First-principles data

| Compound | Space group | Case | Theory | Remark | Result | lab value |
|---|---|---|---|---|---|---|
| W6Mo | Fmmm | -0.75% uniaxial strain along [010] | EAM (force field) | - | atomic volume 16 Å3/atom | - |
| orthorhombic TaNb<sub>3</sub>Sb<sub>4</sub> | Fdd2, orthorhombic | - | DFT-PBE | - | ΔE vs. Pmm2 order -0.541 meV atom⁻¹ | - |
| ScGaZnO4 | R3m | -3% uniaxial strain along [11-20] | DFT-PBE | - | atomic volume 12 Å3/atom | - |
| orthorhombic HgSO<sub>4</sub> | Pmn2<sub>1</sub>, orthorhombic | on the lattice of CdSO4 | SevenNet-l3i5 (machine-learned potential) | - | isotropic shear modulus μ (Hill approximation) 18.44 GPa; VRH Young's modulus 50.69 GPa | - |
| LiGaO2 | P4/mmm | - | MACE-MPA-0 (machine-learned potential) | - | atomic volume 9 Å3/atom | LiGaO2 (Pna21): volume = 10.75 Å³/atom (diffraction) |
| Si | - | - | HSEsol | - | calculated band gap 1.1 eV | band gap = 1.17 eV (diamond) |
| trigonal Cd<sub>2</sub>AsI | P3m1, trigonal | - | PET-OMat-S+D3(BJ) (machine-learned potential) | - | incompressibility 28 GPa | - |
| 2H-WS<sub>2</sub> | P6<sub>3</sub>/mmc, hexagonal | - | optB86b-vdW | - | average electron effective mass 0.54 m₀ | - |
| tetragonal MoH | P4<sub>2</sub>/mmc, tetragonal | - | DFT-PBEsol | - | electronic DOS in a window of about ±0.2 eV centered on the Fermi energy 0.537 states/eV per atom; average band velocity magnitude at E<sub>F</sub> 5.065 10⁵ m/s | - |
| CdSnSb2 | P3m1 | +3% uniaxial strain along [0001], other dimensions held | DFT-PBEsol | - | mean distance to the closest neighbouring atom 2.808 angstrom; d<sub>min</sub>(Cd–first shell) 2.744 angstrom; longest Cd bond length in the first coordination shell 2.950 angstrom | - |
| trigonal WReS<sub>4</sub> | P-3m1, trigonal | - | rev-vdW-DF2 | doubtful | electronic DOS in a window of about ±0.4 eV centered on the Fermi energy 0.458 states/eV per atom | - |
| Ba2InSbO6 | P4/mmm | - | DFT (r2SCAN) | - | ΔE<sub>f</sub> -2.3 eV atom⁻¹ | - |